{"compound": "V4Co2Ni2Si3Ge", "space_group": "Fmm2, orthorhombic", "method": "BLYP", "remark": "doubtful: it includes the strain energy of another functional's geometry", "energy relative to the composition-weighted average of V2CoNiSi2 and V2CoNiGe2 in their P-4m2 forms [meV atom⁻¹]": -1.716}
{"compound": "KMn2As2", "space_group": "I4/mmm, tetragonal", "method": "DFT-PBE", "cell parameter a [Å]": 3.949, "length of lattice vector c [Å]": 14.14}
{"compound": "GeSi5 (010)", "space_group": "Imm2, orthorhombic", "system": "slab thickness 11.6 Å, H-passivated", "method": "WC", "E_vac − E_VBM [eV]": 4.53}
{"compound": "HfCoNiSi2", "space_group": "C2/m, monoclinic", "method": "optB86b-vdW", "DOS near EF (about ±0.4 eV) [states/eV per atom]": 0.626}
{"compound": "HfNbCN", "space_group": "R3m", "system": "W substituting for Nb, 1 in 7", "method": "DFT-PBEsol", "substitution energy E_sub [eV]": 1.71}
{"compound": "Zr4PtPd3SiGe3", "space_group": "Pm, monoclinic", "method": "PET-OMat-S (machine-learned potential)", "heat of formation [eV per atom]": -0.96}
{"compound": "ZrVSi", "space_group": "P4/nmm", "system": "(100) surface, 3.7 Å film", "method": "PET-MAD-S 1.6 (machine-learned potential)", "surface energy [J/m2]": 2.54}
{"compound": "SnSi5Ge6", "space_group": "P3m1, trigonal", "system": "neutral Ge monovacancy (V(Ge)) (site 2 of 6), vs. pure elements, 48 atoms/cell", "method": "DFT-PBEsol", "remark": "doubtful: a label or description may not fit the structure that was computed", "formation energy [eV]": 0.74}
{"compound": "Y2Ga2AlN5", "space_group": "Cm, monoclinic", "method": "DFT-PBEsol", "mean nearest-neighbour (NN) distance of gallium for a coordination number of 6 [Å]": 2.273}
{"compound": "ZnSiPAs", "space_group": "R3m", "system": "(11-20) surface, 7.8 Å film", "method": "DFT-PBE", "E_vac − E_VBM [eV]": 4.96}
{"compound": "1T-nickel ditelluride (11-20)", "system": "3.9 Å slab", "measured": "NiTe2 (P-3m1): work function = 4.5 eV (single crystal, (0001) face, 300 K, low-energy cutoff in two-photon photoemission)", "method": "DFT-PBE", "workfunction [eV]": 4.36}
{"compound": "Zn2InAl3O8", "space_group": "Cm, monoclinic", "system": "Zn-site Au (Au(Zn)) (site 2 of 2), substitution level 1/4", "method": "PBE+D3(BJ)", "remark": "doubtful: it includes the strain energy of another functional's geometry", "substitution energy E_sub [eV]": 4.88}
{"compound": "MoSSe", "space_group": "P3m1, trigonal", "system": "neutral S monovacancy (V(S)) (site 4 of 4), vs. pure elements, 36 atoms/cell", "method": "SevenNet-l3i5+D3(BJ) (machine-learned potential)", "formation energy [eV]": 3.16}
{"compound": "Ag4Cu4Zn3Cd", "space_group": "Pmm2, orthorhombic", "method": "DFT-PBEsol", "mean atomic volume [Å³ per atom]": 15.5}
{"compound": "Sb2AsS2", "space_group": "C2/m, monoclinic", "system": "neutral Sb antisite on the As site (Sb(As)), calculated in a cell of 30 atoms", "method": "rSCAN", "remark": "doubtful: the average over energy may be far from the value at the Fermi level itself, and can even change the other way", "DOS near EF (about ±0.4 eV) [states/eV per atom]": 0.015}
{"compound": "LaPd2In", "space_group": "P63/mmc", "system": "Sn substituting for In, 1 in 8", "method": "DFT-PBEsol", "substitution energy E_sub [eV]": -0.30}
{"compound": "Mg2CdS3", "space_group": "Cmc2_1, orthorhombic", "method": "DFT-PBEsol", "calculated bandgap energy [eV]": 2.55}
{"compound": "CsKPO3F", "space_group": "Pnma", "method": "LAK", "remark": "doubtful: it includes the strain energy of another functional's geometry", "energy relative to the composition-weighted average of K2PO3F and Cs2PO3F in their Pnma forms [meV atom⁻¹]": 14.57}
{"compound": "Ru3Ir (100)", "space_group": "Imm2, orthorhombic", "system": "4.0 Å slab", "method": "DFT-PBEsol", "workfunction [eV]": 4.74}
{"compound": "LiSbO3", "space_group": "R-3", "system": "(11-20) surface, 7.8 Å film", "method": "DFT-r2SCAN", "average distance from each atom to its closest neighbor [Å]": 1.947, "slab thickness between the outermost nuclei [Å]": 7.266, "minimum interatomic distance [Å]": 1.863}
{"compound": "NbMo2S3Se3", "space_group": "Cm", "method": "PBE+D3(BJ)", "heat of formation [eV per atom]": -0.91}
{"compound": "Cd2Zn3Te5", "space_group": "I-4m2, tetragonal", "system": "Te-site I (I(Te)) (site 2 of 3), doped with 20% iodine", "measured": "Cd0.4Zn0.6Te (alloy, zinc blende, F-43m): optical gap = 1.7 eV (film, direct; thermally evaporated, annealed at 400 C in Ar, UV-VIS-NIR spectroscopy)", "method": "HSE06+D3(BJ)", "calculated widest DOS gap near the Fermi level EF [eV]": 1.146, "calculated occupied-unoccupied gap [eV]": 0.000}
{"compound": "Al2PSb", "space_group": "P3m1", "method": "DFT-PBE", "elastic stiffness constant C44 [GPa]": 28.10}
{"compound": "AuCuSn2 (001)", "space_group": "Pnnm, orthorhombic", "system": "6.6 Å slab", "method": "DFT-PBE", "workfunction [eV]": 4.44}
{"compound": "MnP-type platinum monosilicide (100)", "system": "11.2 Å slab", "method": "PW91", "remark": "doubtful: it includes the strain energy of another functional's geometry", "surface energy [J/m2]": 1.39}
{"compound": "Cu2O (red copper oxide)", "space_group": "Pn-3m, cubic", "system": "(111) surface plane, 5.0 Å slab", "method": "CHGNet 0.3.0 (machine-learned potential)", "surface energy [J/m2]": 0.51}
{"compound": "SbSeI (antimony selenide iodide)", "space_group": "Pnma, orthorhombic", "method": "DFT (LDA)", "remark": "doubtful", "hole eff. mass (directional harmonic avg.) [mₑ]": 0.581}
{"compound": "CoNi2Al3 (010)", "space_group": "P2_1/m, monoclinic", "system": "8.0 Å slab", "method": "DFT-PBEsol", "workfunction [eV]": 4.87}
{"compound": "smithsonite (ZnCO3)", "space_group": "R-3c", "method": "DFT-r2SCAN", "calculated widest DOS gap near the Fermi level EF [eV]": 4.407, "calculated occupied-unoccupied gap [eV]": 4.407}
{"compound": "MgZn2Te3", "system": "(100) film, ~11 Å slab cut parallel to {110} of the cubic parent structure, with Se occupying the outermost Te sites", "method": "DFT-PBEsol", "E_vac − E_VBM [eV]": 5.45}
{"compound": "MgHgZnTe3", "space_group": "P3m1, trigonal", "system": "neutral Hg monovacancy (V(Hg)), vs. pure elements, 24 atoms/cell", "method": "DFT-PBEsol", "remark": "doubtful", "formation energy [eV]": 1.71}
{"compound": "Cu2FeSSe2", "space_group": "P3m1, trigonal", "method": "DFT-PBEsol", "cell parameter a [Å]": 3.757, "length of lattice vector c [Å]": 17.22}